Ni12AlP3 [P4/mmm], at a pressure of 3 GPa by HISS => cell volume per atom 10 Å3/atom
PbTe [Pm-3m], at 4.5 GPa by DFT (LDA) => cell volume per atom 27 Å3/atom; vs experiment: PbTe (Fm-3m) at ambient pressure: volume = 29.18 Å³/atom (diffraction)
In2Al2Ga2Te5Se [Cm], +4.5% uniaxial strain along [010] by MACE-MPA-0+D3(BJ) (machine-learned potential) => cell volume per atom 32 Å3/atom
C2H8CdI2N4O2 [P21/c] by rVV10 => cell volume per atom 14 Å3/atom
C3H6N8O [P21/c], at a pressure of 4 GPa by r2SCAN+D3(BJ) => cell volume per atom 8 Å3/atom; vs experiment: C3H6N8O (P21/c) at ambient pressure: volume = 9.62 Å³/atom (116 K, diffraction)
Hf3Zr3FeBi2 [P-62m] by DFT (LDA) => cell volume per atom 21 Å3/atom
Mg6SeS2Te3 [P31m] by r2SCAN+D4 => cell volume per atom 28 Å3/atom
La2RhPdB2N2 [P-4m2] by BLYP => cell volume per atom 15 Å3/atom